Computed values

We ran DFT-r2SCAN on C14 LuMg2 in P63/mmc and found that its cell volume per atom is 25 Å^3/atom. We ran DFT-r2SCAN on B20 FeGe in P213, cubic and found that its cell volume per atom is 13 Å^3/atom. In experiments on it, the volume is 12.89 Å³/atom (diffraction). When La2PTe in R-3m, rhombohedral is calculated with DFT-PBE, the cell volume per atom is 31 Å^3/atom. When Tl2Sr3Pb2F12 in Cm, monoclinic is calculated with DFT-r2SCAN, the cell volume per atom is 19 Å^3/atom. We ran DFT-r2SCAN on MnOs in Pm-3m, cubic and found that its cell volume per atom is 13 Å^3/atom. When PdTl2 in I4/mcm, tetragonal is calculated with r2SCAN+rVV10, the cell volume per atom is 22 Å^3/atom. Measurements on PdTl2 (I4/mcm) find a volume of 21.58 Å³/atom (diffraction). When Ca2CdBr6 in R-3, rhombohedral is calculated with rev-vdW-DF2, the cell volume per atom is 31 Å^3/atom. We ran DFT-PBE on BaSi2 in P6/mmm, hexagonal and found that its cell volume per atom is 25 Å^3/atom. Experimentally, BaSi2 (P6/mmm) has a volume of 26.87 Å³/atom (diffraction).